According to MACE-MPA-0 (machine-learned potential), HfAlScMgO6 (R3) has a formation energy from the elements of -3.34 eV/atom.
At the MEAM (force field) level, Pd7Fe (Fm-3m) shows a bulk elastic modulus of 187 GPa.
According to r2SCAN50, Zn2Ba4PNAs2 (Pm) (-1.5% biaxial strain in (001), no Poisson relaxation) (remark: doubtful: the step to a band edge, which was taken from another method's bands, may not hold here) has a calculated band gap Eg of 3.23 eV.
According to PET-OMat-S (machine-learned potential), MnLiCs2I6 (P-3m1) has a volume of 41.5 Å³ per atom.
At the GGA-PBEsol level, Y3NiLiCuAl3 (P-62c) (+0.8% biaxial strain in the (0001) plane) shows a calculated band gap Eg of 0.00 eV.
At the MACE-MPA-0 (machine-learned potential) level, Ir3Mn2Cr (Amm2) shows a volume of 13.2 Å³ per atom.
At the WC level, CdAuAgSiSe4 (I-4) shows a formation energy from the elements of -0.25 eV/atom.
At the GGA-PBEsol level, Pd2Mo (Immm) shows a formation energy from the elements of -0.14 eV/atom.
According to GGA-PBEsol, anti-ThCr2Si2-type BiGd2O2 (shear strain of +1.5% between the [100] and [001] directions) has a density of states N(E) averaged over approximately EF ± 0.2 eV of 0.140 states/eV per atom, a spin polarization near the Fermi level of -10.70 %, a largest atomic spin magnetic moment of 6.830 Bohr magnetons, a strain-induced change in total energy of 0.367 meV/atom and a σ_shear of 0.388 GPa.
At the r2SCAN meta-GGA level, Al2MoTi3 (P-3m1) (+0.75% uniaxial strain parallel to [0001]) shows a calculated band gap Eg of 0.00 eV.
At the GGA-PBEsol level, Ba2InO4 (I4/mmm) shows a volume of 16.6 Å³ per atom.
At the PET-MAD-S 1.6+D3(BJ) (machine-learned potential) level, CH6N4O4 (P21/c) (at 8 GPa) shows a volume of 7.0 Å³ per atom. Measurements on CH6N4O4 (P21/c) at ambient pressure find a volume of 9.09 Å³/atom (296 K, diffraction).